Simulation summary

crystal, space group, system, theory, remark, result, observed
V5Pd, C2/m, -, PBEsol, -, cell volume per atom 13.2 Å^3/atom, -
CaNbB4, "P6/mmm, hexagonal", -, PBEsol+DMFT, -, calculated energy band gap 0.00 eV, -
antiferrodistortive STO, -, "Ru atom occupying a Ti lattice site, sublattice concentration 1/8", r2SCAN, -, net spin magnetic moment per cell 2 μ_B; largest on-site spin moment 1.253 μ_B, -
Ti3Ga, "Pm-3m, cubic", -, WC, -, average DOS within approximately ±0.2 eV of the Fermi level 0.975 states/eV per atom, -
BaPdP, I41md, -, MACE-MPA-0 (machine-learned potential), -, formation enthalpy -0.92 eV/atom, -
YZnAsO, "R-3m, rhombohedral", -, r2SCAN+D3(BJ)-ATM, -, hole effective mass mh* harmonically averaged over directions 0.310 m0, -
Si3GeSn2, "P3m1, trigonal", "Pb atom occupying a Si lattice site (site 5 of 6), sublattice concentration 1/18", PBEsol, -, substitution energy 0.90 eV, -
Ru2CoCuAl4, -, "(110) film, about 8 Å thick, with Ir for the outermost Al", optPBE-vdW, -, electron work function 5.39 eV, -
Heusler MnCo2Ge, -, "Na atom occupying a Ge lattice site, 25% Na substitution", PBEsol, -, average DOS within approximately ±0.4 eV of the Fermi level 0.579 states/eV per atom; spin polarisation of the electronic states near the Fermi level 56.63 %; net spin magnetic moment per cell 17.16 μ_B; largest on-site spin moment 2.975 μ_B, -
hexagonal lanthana, -, "Eu atom occupying a La lattice site, sublattice concentration 1/18", DD-r2SCANH, doubtful, calculated maximum bandgap in the neighbourhood of the Fermi energy 4.381 eV, "undoped La2O3 (P-3m1): band gap = 6.0 eV (indirect, approximate)"
Zr2InGa2, "P4/mbm, tetragonal", "neutral native Zr interstitial, 30-atom cell, chemical potentials of the pure elements", r2SCAN, -, defect formation enthalpy ΔHf 0.45 eV, -
ordered GeS0.25Se0.75, "P2_1/m, monoclinic", "sheet, 3-layer stack", sX-LDA, -, E_vac − E_CBM 3.71 eV, -
Ta2WMn(110) surface, "P4/mmm, tetragonal", 4.4 Å thick layer, PBEsol, -, calculated energy band gap 0.00 eV, -
spinel cadmium indate, "Fd-3m, cubic", "Mg atom occupying an In lattice site, 6.25% Mg substitution", DD-RSH-CAM, -, calculated maximum bandgap in the neighbourhood of the Fermi energy 2.082 eV; calculated energy gap between occupied and unoccupied states 1.343 eV; net spin magnetic moment per cell 1 μ_B; largest on-site spin moment 0.153 μ_B, -
Li2CdGeS4, Pmn21, "(110) surface, 10.2 Å film", r2SCAN, -, calculated minimum direct band gap 3.077 eV, "bulk Li2CdGeS4 (Pmn21): band gap = 3.1 eV (powder, diffuse reflectance)"
LaZnNiGe2, "I-4m2, tetragonal", "Au atom occupying a Zn lattice site, sublattice concentration 1/5", r2SCAN+rVV10, -, substitution energy 0.17 eV, -
CsMnTe2, "P-1, triclinic", "neutral Li interstitial defect, 32-atom cell, chemical potentials of the pure elements", LDA, doubtful: it includes the strain energy of another functional's geometry, defect formation enthalpy ΔHf -1.01 eV, -
Pd4Si, "Fdd2, orthorhombic", -, optB88-vdW, doubtful: it includes the strain energy of another functional's geometry, formation enthalpy -0.35 eV/atom, -
TaPt6Ga, "P4/mmm, tetragonal", "Hf atom occupying a Ta lattice site, sublattice concentration 1/4", optB88-vdW, -, average DOS within approximately ±0.4 eV of the Fermi level 0.332 states/eV per atom, -
PbSnSe2(101) surface, "P4/nmm, tetragonal", 8.0 Å thick layer, LDA, -, E_vac − E_CBM 3.90 eV, -
Ca4PbTe5, "I4/mmm, tetragonal", -, LDA, -, CBM effective mass 0.15 m0, -
ScFe6Ge6(10-11) surface, "P6/mmm, hexagonal", 3.8 Å thick layer, PBEsol, not the ground state, average DOS within approximately ±0.2 eV of the Fermi level 0.756 states/eV per atom; spin polarisation of the electronic states near the Fermi level -23.78 %; largest on-site spin moment 2.022 μ_B, -
Fe3As, "Pm-3n, cubic", -, optB88-vdW, -, average DOS within approximately ±0.4 eV of the Fermi level 0.726 states/eV per atom; spin polarisation of the electronic states near the Fermi level -31.24 %; largest on-site spin moment 2.234 μ_B, -
In3Bi3Se8, "R-3m, rhombohedral", "Sb atom occupying a Bi lattice site, sublattice concentration 1/6", HSE06, -, average DOS within approximately ±0.4 eV of the Fermi level 0.218 states/eV per atom, -